Li3B7O12 (P-1): calculated and measured properties

Volume
- calculated, DFT (r2SCAN): 9.37 Å³/atom
- measured: 9.35 Å³/atom (diffraction)